When KInO2 (R-3m) is calculated with DFT (LDA), the V/N is 16.2 Å³ per atom.
We ran DFT-PBEsol on Cs2 Ni1 Rh2 S4 (Cmme, orthorhombic) and found that its V/N is 24.3 Å³ per atom.
We ran r2SCAN+D3(BJ) on C6H2F4 (P21/c) (at 4 GPa) and found that its V/N is 9.1 Å³ per atom. Measurements on C6H2F4 (P21/c) at ambient pressure find a volume of 11.81 Å³/atom (173 K, diffraction).
We ran SevenNet-l3i5 (machine-learned potential) on C5 Nb1 Si3 W1 (P3m1, trigonal) and found that its V/N is 11.6 Å³ per atom.
When Cd2 Mg1 Se4 Zn1 (P1, triclinic) is calculated with DFT-PBEsol, the V/N is 26.2 Å³ per atom.
When I7 Nb3 Te1 (P3m1, trigonal) (+1.6% uniaxial strain along [11-20]) is calculated with PET-OMAD-S+D3(BJ) (machine-learned potential), the V/N is 28.9 Å³ per atom.
When 1T-PtSe2 is calculated with DFT-PBEsol, the V/N is 19.8 Å³ per atom. Experiment gives PtSe2 (P-3m1) a volume of 20.18 Å³/atom (diffraction).
We ran PET-OMat-S+D3(BJ) (machine-learned potential) on Mo1 S2 (P-6m2, hexagonal) and found that its V/N is 18.7 Å³ per atom. As measured, Mo1 S2 (R3m) has a volume of 17.68 Å³/atom (diffraction).
We ran DFT-PBEsol on Mn3ZnSeTe3 (P3m1) and found that its V/N is 28.3 Å³ per atom.
When B1 Cd1 Cl2 Cs1 O3 Zn1 (R3, rhombohedral) (at 1 GPa) is calculated with DFT-HSE06, the V/N is 24.4 Å³ per atom.
When Ga1 In3 N4 (C2/m, monoclinic) is calculated with SevenNet-l3i5 (machine-learned potential), the V/N is 12.3 Å³ per atom.
We ran DFT-PBEsol on Ir7 Sn1 (Fm-3m, cubic) and found that its V/N is 14.6 Å³ per atom.
When Al1 Rh1 Sr2 (R3m, rhombohedral) is calculated with DFT-PBEsol, the V/N is 32.1 Å³ per atom.
When Ge1 Mg3 O4 (R-3m, rhombohedral) is calculated with SevenNet-0 (machine-learned potential), the V/N is 10.5 Å³ per atom.
We ran DFT-HSE06 on Cu2ZnSiSe4 (Pmn21) (+2% biaxial strain in the (010) plane) and found that its V/N is 22.0 Å³ per atom.
When hexagonal WSi2 (P6222) (+2% uniaxial strain along [0001]) is calculated with DFT (LDA), the V/N is 13.2 Å³ per atom. When unstrained WSi2 (I4/mmm) is measured, the volume is 13.48 Å³/atom (diffraction).
When As3 In1 Ti4 (P6_3/mmc, hexagonal) (+1% biaxial strain in the (11-20) plane) is calculated with DFT-PBEsol, the V/N is 18.0 Å³ per atom.
We ran SevenNet-0 (machine-learned potential) on Al1 Ba1 La1 O4 (Imma, orthorhombic) and found that its V/N is 16.3 Å³ per atom.
When Co3 Fe1 Si2 (Cm, monoclinic) (Cm order with 53% unlike pairs) is calculated with PET-OMat-S (machine-learned potential), the V/N is 10.7 Å³ per atom.
When Hf6 Sb2 V1 (P-62m, hexagonal) (at 3 GPa) is calculated with BEEF-vdW, the V/N is 20.8 Å³ per atom.
We ran DFT-PBEsol on Mg2 S2 Se1 Zn1 (Cmc2_1, orthorhombic) and found that its V/N is 22.5 Å³ per atom.
When kesterite Cu2ZnSnS4 (+2.4% biaxial strain in the (110) plane) is calculated with BEEF-vdW, the V/N is 21.5 Å³ per atom. In the lab, unstrained Cu2ZnSnS4 (I-4) shows a volume of 20.02 Å³/atom (293 K, diffraction).
When V4CdO10 (Amm2) (+0.75% uniaxial strain along [001]) is calculated with DFT-PBEsol, the V/N is 14.8 Å³ per atom.
We ran DFT-HSE06 on Ir2 Mo3 Ni1 (P-6m2, hexagonal) and found that its V/N is 14.1 Å³ per atom.
We ran DFT (LDA) on Ag1 Al1 Pt1 Ru1 (F-43m, cubic) and found that its V/N is 14.5 Å³ per atom.
When Au1 Cl1 Cs4 I2 (P-1, triclinic) is calculated with DFT-PBEsol, the V/N is 49.9 Å³ per atom.
We ran DFT-HSE06 on B1 Ga1 Zr2 (R-3m, rhombohedral) (-1% biaxial strain in the (11-20) plane) and found that its V/N is 17.5 Å³ per atom.
When Ag4 Ge1 Pb1 Se2 Te4 (Cm, monoclinic) is calculated with PET-MAD-S 1.6 (machine-learned potential), the V/N is 29.4 Å³ per atom.
When Ga6AlBN4As4 (P1) (-1.5% biaxial strain in the (001) plane) is calculated with vdW-DF2 (remark: doubtful: this method may have relaxed the cell to another structure than the given one), the V/N is 17.5 Å³ per atom.
When Bi2 Pb7 (P-31m, trigonal) (-2.4% biaxial strain in the (0001) plane) is calculated with PET-OMAD-S (machine-learned potential), the V/N is 29.4 Å³ per atom.
We ran MACE-MPA-0 (machine-learned potential) on O2 Pd1 Rb2 (Immm, orthorhombic) and found that its V/N is 19.1 Å³ per atom.
We ran rev-vdW-DF2 on Cd4 Se4 Sn1 Te1 (R3m, rhombohedral) and found that its V/N is 24.8 Å³ per atom.